DFT results

monoclinic TiZrS6 (space group Pm, No. 6) was studied in SevenNet-0+D3(BJ) (machine-learned potential), where its average volume per atom equals 18.9 A^3/atom.
B1 InAs was studied in OFR2, where its average volume per atom equals 22.5 A^3/atom. In the lab, InAs (F-43m) shows a volume of 27.79 Å³/atom (diffraction).
Within GGA-PBEsol, monoclinic Au2RbK2CsP2 (space group Pm, No. 6) (+2% biaxial strain in the (001) plane) (remark: without LO-TO splitting) is found to have a highest phonon wavenumber at q = 0 (without LO–TO splitting) of 309 cm-1.
Within r2SCAN meta-GGA, tetragonal AlGa2In2As5 (space group I-4m2, No. 119) is found to have an orientationally averaged effective hole mass (harmonic average) of 0.119 m_0.
Within r2SCAN meta-GGA, rhombohedral Al3CuNbTa (space group R3m, No. 160) (-1% uniaxial strain along [1-100]) is found to have an average volume per atom of 14.9 A^3/atom.
Within SevenNet-0 (machine-learned potential), Pd2AuSn (space group Fm-3m) is found to have a C11 of 125.5 GPa, a C12 of 132.8 GPa and a C44 of 20.28 GPa.
Within r²SCAN+rVV10, Hf2PtS2Se4 (space group P3m1) is found to have a heat of formation of -1.23 eV/atom.
orthorhombic In2Cu2B (space group Immm, No. 71) was studied in r2SCAN meta-GGA, where its N(E) within ~0.2 eV of EF equals 0.342 states/eV per atom.
tetragonal Al3Fe4 (space group I4/mmm, No. 139) (+1.5% uniaxial strain along [001]) was studied in v2-sregTM, where its N(E) within ~0.2 eV of EF equals 0.472 states/eV per atom, its spin polarization around the Fermi energy equals -1.59 % and its largest local spin magnetic moment μ_spin equals 2.406 μ_B.
Within r2SCAN meta-GGA, tetragonal Ga4NSb2As (space group I-42m, No. 121) is found to have a heat of formation of -0.15 eV/atom.
triclinic VCsOBr3Cl (space group P1, No. 1) was studied in GGA-PBEsol, where its heat of formation equals -1.54 eV/atom.
Within r²SCAN+D3(BJ), tetragonal Cd3SrS4 (space group P4/mmm, No. 123) is found to have an orientationally averaged effective hole mass (harmonic average) of 0.670 m_0.
In4AsP2Te (space group Cmmm) was studied in GGA-PBEsol, where its average volume per atom equals 23.0 A^3/atom.
rhombohedral TlCuO2 (space group R-3m, No. 166) was studied in HISS (remark: doubtful), where its calculated direct band gap equals 1.737 eV.
monoclinic B2Al2NAsP2 (space group C2, No. 5) was studied in GGA-PBEsol, where its polycrystalline shear wave velocity equals 4.859 km/s and its Debye temperature (elastic) equals 673.0 K.
orthorhombic Mg3PbSeTe3 (space group Pmm2, No. 25) was studied in optB88-vdW, where its heat of formation equals -0.82 eV/atom.
rhombohedral Pt3Se8 (space group R-3, No. 148) was studied in r²SCAN-L, where its N(E) within ~0.4 eV of EF equals 0.530 states/eV per atom.
Within r2SCAN meta-GGA, hexagonal BeNaSb (space group P-6m2, No. 187) is found to have an orientationally averaged effective hole mass (harmonic average) of 0.410 m_0.
Within r²SCAN+D3(BJ), BCl3 (space group P63/m) (at 3 GPa) is found to have a wavenumber of the lowest-lying optical phonon at the Brillouin zone centre (negative if imaginary) of 69.56 cm-1.
Within MN15-L, monoclinic TiHfMg2N4 (space group P2/m, No. 10) (remark: doubtful) is found to have a me* of 0.42 m_0.
Within WC, cubic Na3TeH (space group Pm-3m, No. 221) is found to have an average volume per atom of 21.1 A^3/atom.
Within PET-OMat-S (machine-learned potential), tetragonal Nb3Ta4 (space group I4/mmm, No. 139) is found to have a wavenumber of the lowest-lying optical phonon at the Brillouin zone centre (negative if imaginary) of 32.12 cm-1.
Within DFT-LDA, cubic InN (space group F-43m, No. 216) (+1% uniaxial strain along [110]) is found to have an average volume per atom of 15.2 A^3/atom. Measurements on unstrained InN (P63mc) find a volume of 15.39 Å³/atom (diffraction).
monoclinic VTi3Zr4As4 (space group C2/m, No. 12) was studied in PET-MAD-S 1.6 (machine-learned potential), where its bulk modulus equals 122 GPa.